Calculated properties

formula  space group  theory  result  experiment
La4AsPTe2  P2/m, no. 10  r2SCAN+rVV10  elastic stiffness constant C46 22.8 GPa  -
YB6  Pm-3m  r2SCAN  modulus of rigidity (G) 86.3 GPa; E 223 GPa; Poisson's coefficient ν 0.29; density 3.73 g/cm³; bulk modulus −V(∂P/∂V) 180 GPa; universal anisotropy factor AU 4.7  Young's modulus = 383 GPa, density = 3.72 g/cm³ (cubic), bulk modulus = 165.9 GPa (cubic CaB6-type, 300 K, synchrotron X-ray diffraction in diamond anvil cell)
K3Ag2F7  Ccce, no. 68  r2SCAN  absorptive part of the interband relative permittivity at 3 eV 0.03; absorptive part of the interband relative permittivity at 5 eV 0.04  -
LiCa2FeN2  P42/mnm  r2SCAN  hole effective mass in the ab plane 7.5 m₀; effective mass of holes in the c direction 10 m₀  -
CsMn2SnCl8  P-3, no. 147  HSE06  max abs(m) in Mn atomic spheres 4.25 μB; max abs(m) in Sn atomic spheres 0.24 μB  -
HfTi3O8  P-1  r2SCAN  modulus of rigidity (G) 70.3 GPa; E 182 GPa; Poisson's coefficient ν 0.29; density 6.09 g/cm³; bulk modulus −V(∂P/∂V) 112 GPa; universal anisotropy factor AU 4.0  -
La2IrAu3Al4  P-4m2, no. 115  r2SCAN  elastic stiffness constant C11 171 GPa; elastic stiffness constant C12 66.7 GPa; elastic stiffness constant C13 90.8 GPa; elastic stiffness constant C33 153 GPa; elastic stiffness constant C44 52.1 GPa; elastic stiffness constant C66 17.1 GPa  -
CsTaPS6  P21/c, no. 14  r2SCAN+rVV10  effective hole mass along a direction 4° from the a axis 1.7 m₀; m*h,b 6.7 m₀; hole effective mass at 4° from the normal to the ab plane 8.1 m₀  -